Calculated properties

FeSi2 in Fm-3m, +3.6% biaxial strain in the (001) plane, other dimensions held / LDA (remark: doubtful: differences from other cells or methods may come from unequal k-meshes, smearings or other settings; without LO-TO splitting) / highest phonon wavenumber at q = 0 (without LO–TO splitting) 290 cm^-1
WMoTiC3 in P-6 / PBEsol (remark: without LO-TO splitting) / highest phonon wavenumber at q = 0 (without LO–TO splitting) 669 cm^-1
WSSe in P-6m2 / LDA (remark: without LO-TO splitting) / highest phonon wavenumber at q = 0 (without LO–TO splitting) 431 cm^-1 [lab value: WSSe (Janus 2H-type monolayer, P3m1): highest zone-centre phonon = 420 cm⁻¹ (monolayer, 298 K, Raman)]
K<sub>2</sub>LiAlH<sub>6</sub> in Fm-3m / PBEsol (remark: without LO-TO splitting) / highest phonon wavenumber at q = 0 (without LO–TO splitting) 1481 cm^-1
beta-tellurium trioxide, -4.5% biaxial strain in the (11-20) plane / r2SCAN (remark: without LO-TO splitting) / highest phonon wavenumber at q = 0 (without LO–TO splitting) 901 cm^-1
CuGaSeTe in I2<sub>1</sub>2<sub>1</sub>2<sub>1</sub>, +1.6% biaxial strain in the (100) plane / r2SCAN (remark: without LO-TO splitting) / highest phonon wavenumber at q = 0 (without LO–TO splitting) 218 cm^-1
orthorhombic BTO, +2.25% shear strain between [100] and [001] / PBEsol (remark: without LO-TO splitting) / highest phonon wavenumber at q = 0 (without LO–TO splitting) 529 cm^-1 [lab value: unstrained BaTiO3 (Amm2): highest zone-centre phonon = 532 cm⁻¹ (Raman scattering)]
MgCdZn<sub>2</sub>O<sub>4</sub> in Pmm2 / PET-OMAD-S+D3(BJ) (machine-learned potential) (remark: without LO-TO splitting) / highest phonon wavenumber at q = 0 (without LO–TO splitting) 561 cm^-1
rhombohedral germanium telluride, -1% uniaxial strain along [1-100] / PBEsol (remark: without LO-TO splitting) / highest phonon wavenumber at q = 0 (without LO–TO splitting) 123 cm^-1 [lab value: unstrained GeTe (rhombohedral, R3m): highest zone-centre phonon = 122 cm⁻¹ (A1 mode, Raman)]
Au<sub>5</sub>Li in P4/mmm / r2SCAN (remark: without LO-TO splitting) / highest phonon wavenumber at q = 0 (without LO–TO splitting) 369 cm^-1
MgY2SiO6 in I4/m / PBEsol (remark: without LO-TO splitting) / highest phonon wavenumber at q = 0 (without LO–TO splitting) 796 cm^-1
BSi2As in I-42d, at 4.5 GPa / PBEsol (remark: without LO-TO splitting) / highest phonon wavenumber at q = 0 (without LO–TO splitting) 780 cm^-1
ZrInZn<sub>2</sub> in I-4m2 / HSE06 (remark: without LO-TO splitting) / highest phonon wavenumber at q = 0 (without LO–TO splitting) 185 cm^-1
Ga<sub>2</sub>AlB<sub>2</sub>N<sub>5</sub> in Imm2, at 4 GPa / rVV10 (remark: without LO-TO splitting) / highest phonon wavenumber at q = 0 (without LO–TO splitting) 982 cm^-1
BaSrCu2S2F2 in P4mm, +3.6% shear strain between [110] and [001] / r2SCAN (remark: without LO-TO splitting) / highest phonon wavenumber at q = 0 (without LO–TO splitting) 311 cm^-1
NaErSe<sub>2</sub> in R-3m / r2SCAN (remark: without LO-TO splitting) / highest phonon wavenumber at q = 0 (without LO–TO splitting) 187 cm^-1
BaCdIn<sub>3</sub> in I4mm / PET-OMAD-S (machine-learned potential) (remark: without LO-TO splitting) / highest phonon wavenumber at q = 0 (without LO–TO splitting) 156 cm^-1
Cd<sub>2</sub>SeS in C2/m / PBEsol (remark: without LO-TO splitting) / highest phonon wavenumber at q = 0 (without LO–TO splitting) 227 cm^-1
Hg2Zn3S2Te3 in R3m, +3% shear strain between [1-100] and [11-20] / r2SCAN (remark: without LO-TO splitting) / highest phonon wavenumber at q = 0 (without LO–TO splitting) 309 cm^-1
Ba2NbO4 in I4/mmm / r2SCAN (remark: without LO-TO splitting) / highest phonon wavenumber at q = 0 (without LO–TO splitting) 519 cm^-1
LiBa<sub>2</sub>CuSb<sub>2</sub> in P-6m2 / PBEsol (remark: without LO-TO splitting) / highest phonon wavenumber at q = 0 (without LO–TO splitting) 380 cm^-1
In<sub>2</sub>Ga<sub>2</sub>P<sub>3</sub>Sb in Cmm2 / LDA (remark: without LO-TO splitting) / highest phonon wavenumber at q = 0 (without LO–TO splitting) 332 cm^-1
V<sub>4</sub>SiSnC<sub>2</sub> in P-6m2, on the lattice of V4GaSnC2 / PBEsol (remark: without LO-TO splitting) / highest phonon wavenumber at q = 0 (without LO–TO splitting) 679 cm^-1
Mo2IrZn in P4/mmm, on the lattice of Fe2IrZn / SevenNet-0 (machine-learned potential) (remark: without LO-TO splitting) / highest phonon wavenumber at q = 0 (without LO–TO splitting) 250 cm^-1
LiNbO3-type zinc metatitanate, +0.8% uniaxial strain along [1-100] / PBEsol (remark: without LO-TO splitting) / highest phonon wavenumber at q = 0 (without LO–TO splitting) 764 cm^-1
Cs2SnP2 in Ibam / HSE06 (remark: without LO-TO splitting) / highest phonon wavenumber at q = 0 (without LO–TO splitting) 333 cm^-1
CsK<sub>2</sub>Ag<sub>2</sub>H<sub>5</sub> in C2/m / PBEsol (remark: without LO-TO splitting) / highest phonon wavenumber at q = 0 (without LO–TO splitting) 865 cm^-1
La2Zr2O7 in C2/m / PBEsol (remark: without LO-TO splitting) / highest phonon wavenumber at q = 0 (without LO–TO splitting) 769 cm^-1
LiSrAs in P6<sub>3</sub>/mmc / PBEsol (remark: without LO-TO splitting) / highest phonon wavenumber at q = 0 (without LO–TO splitting) 392 cm^-1
Ti<sub>4</sub>MoAl<sub>3</sub> in P4/mmm / PBEsol (remark: without LO-TO splitting) / highest phonon wavenumber at q = 0 (without LO–TO splitting) 324 cm^-1
V<sub>5</sub>RuGa<sub>2</sub> in P-4m2 / PBEsol (remark: without LO-TO splitting) / highest phonon wavenumber at q = 0 (without LO–TO splitting) 293 cm^-1
In<sub>3</sub>BP<sub>3</sub>As in Cm / PBEsol (remark: without LO-TO splitting) / highest phonon wavenumber at q = 0 (without LO–TO splitting) 681 cm^-1